Calculated properties

With DFT (PBEsol), we obtain for HfO2 [P42/nmc] (under -2% of biaxial strain in the (001) plane) a lattice constant a of 3.481 Å and a lattice constant c of 5.202 Å. With DFT (r2SCAN), we obtain for neutral Nb$_{Ti}$ in TiNbRu$_{4}$Al$_{2}$ [R$\bar{3}$m] (32-atom supercell, referenced to the pure elements) a formation energy of 0.28 eV. With DFT (r2SCAN), we obtain for Pt$_{3}$Hg(111) surface [Pm$\bar{3}$m] (thickness t = 4.6 Å) a mean distance to the nearest neighbour of 2.748 Å, a distance between the film's outermost nuclei of 3.266 Å and a shortest distance between two atoms of 2.690 Å. Calculations on wurtz-stannite Li$_{2}$CdSnS$_{4}$ with DFT (PBE) yield a hole mass (harmonic mean over directions) of 0.778 m_e. With PET-OMat-S (machine-learned potential), we obtain for Hf$_{Ta}$ in D022 TaAl$_{3}$ (substituted fraction x = 1/9) a substitution energy of -0.15 eV. With DFT (PBEsol), we obtain for rhombohedral LaAlO$_{3}$(11$\bar{2}$0) surface [R$\bar{3}$c] (thickness t = 5.4 Å) a mean distance to the nearest neighbour of 1.941 Å, a distance between the film's outermost nuclei of 4.611 Å and a shortest distance between two atoms of 1.812 Å. Calculations on ZnSb$_{2}$ [Pa$\bar{3}$] with DFT-LDA yield a volume of 23.4 Å³ per atom. Calculations on B2 KI(110) surface (thickness t = 6.1 Å) with r²SCAN+D4 yield an electron affinity of 1.51 eV. Measurements on KI (Fm-3m) find an electron affinity of 1.1 eV. Calculations on a freestanding sheet of BiSbSe$_{3}$ [R3m] (2-layer slab) with PET-OMAD-S+D3(BJ) (machine-learned potential) yield a cleavage energy of 0.68 J/m². With PET-OMat-S (machine-learned potential), we obtain for RuIr2Si6 [I4/mmm] a formation energy of -0.43 eV per atom. Calculations on Zr$_{2}$Ga [I4/mcm] with DFT (r2SCAN) yield a density of states within about 0.4 eV of the Fermi level of 0.923 states/eV per atom. Calculations on ordered TaAs$_{0.5}$P$_{0.5}$ [Imm2] with DFT (PBE) yield a formation energy of -0.74 eV per atom. Calculations on GeSi$_{4}$C(010) surface [Cm] (thickness t = 3.6 Å) with DFT-LDA yield a calculated band gap of 0.83 eV. With DFT (PBE), we obtain for Mg3SSeTe(11-20) [P3m1, trigonal] (t_film = 8.6 Å) a calculated smallest direct gap of 2.306 eV. With rev-vdW-DF2, we obtain for a freestanding sheet of ordered Sn$_{0.5}$Ge$_{0.5}$Se [Pmc2$_{1}$] (3-layer slab) an electron effective mass of 0.36 electron masses. With DFT (PBEsol), we obtain for Sb substituting for Sn (site 1 of 2) in BeCdSn2P4 [I-4] (1 in 8) (remark: doubtful: it includes the strain energy of another functional's geometry) a substitution energy of 1.36 eV. Calculations on the (110) surface of Ta2O5 [Cmmm] (7.3 Å film) with DFT (PBE) yield a calculated band gap of 2.75 eV. When bulk Ta2O5 (phase not stated) is measured, the band gap is 4.2 eV (300 K). Calculations on neutral Pd$_{S}$ in Pd$_{4}$S [P$\bar{4}$2$_{1}$c] (Pd-rich case, periodic cell with 40 atoms) with vdW-DF2 (remark: doubtful: it includes the strain energy of another functional's geometry) yield a formation energy of 3.45 eV. With MACE-MPA-0 (machine-learned potential), we obtain for Ba$_{3}$Al$_{3}$SiGe$_{2}$ [R32] a bulk modulus of 40 GPa. With PET-OMAD-S (machine-learned potential), we obtain for MgCd$_{2}$Te$_{3}$(010) surface [Imm2] (thickness t = 13.7 Å) a surface energy of 0.25 J/m². With hybrid DFT (HSE06), we obtain for a thin film exposing the (11$\bar{2}$0) face of ordered Mg$_{0.5}$Zn$_{0.5}$Se (≈8-Å-thick layer, film plane {110} in the underlying cubic frame, outermost Se exchanged for O) a calculated smallest direct gap of 2.740 eV. Calculations on ZrCuSiAs(100) surface [P4/nmm] (thickness t = 3.6 Å) with DFT (PBEsol) yield a work function of 4.76 eV. With DFT (PBEsol), we obtain for CoPd(100) surface [Pmmn] (thickness t = 9.2 Å) a surface energy of 2.11 J/m². Calculations on ordered W$_{0.5}$Mo$_{0.5}$Ge$_{0.5}$Si$_{1.5}$(010) surface [Amm2] (thickness t = 9.1 Å) with DFT (PBEsol) yield a work function of 4.38 eV. Calculations on RuVO$_{4}$(100) surface [Cmmm] (thickness t = 13.0 Å) with DFT (PBEsol) yield a work function of 5.35 eV. Calculations on LuAl$_{3}$O$_{6}$ [Cm] with MACE-MPA-0+D3(BJ) (machine-learned potential) yield a shear modulus (Hill average) of 75.69 GPa, a Young's modulus (Hill average) of 197.1 GPa, a highest zone-centre vibration of the computed cell of 782.8 cm⁻¹, a Poisson's ratio (Hill average) of 0.302, a longitudinal speed of sound in a polycrystal of 7.021 km/s and a transverse speed of sound in a polycrystal of 3.739 km/s. With DFT (PBEsol), we obtain for CuPt-type In$_{0.5}$Al$_{0.5}$P(11$\bar{2}$0) surface (thickness t = 4.0 Å) a surface energy of 0.66 J/m². With DFT (PBE), we obtain for the (11-20) surface of Nb2CN [P3m1] (8.1 Å film) a work function of 3.88 eV. With DFT (PBE), we obtain for In$_{2}$CO(11$\bar{2}$0) surface [R3m] (thickness t = 3.7 Å) a surface energy of 0.74 J/m². With DFT (PBE), we obtain for a neutral Zr-on-Hf antisite in HfZrC2 [R-3m] (28-atom cell) a density of states within about 0.4 eV of the Fermi level of 0.156 states/eV per atom. Calculations on C$_{B}$ in W$_{2}$B [I4/mcm] (25% C-doped) with DFT (PBEsol) yield a lattice constant a of 5.495 Å, a lattice constant c of 4.788 Å, a mean distance from the doped site to its 10 nearest neighbours of 2.360 Å and a change in volume per atom of -0.914 %. Calculations on ZnO [F$\bar{4}$3m] with AM05 yield a volume of 11.8 Å³ per atom. When ZnO (P63mc) is measured, the volume is 11.90 Å³/atom (298 K, diffraction).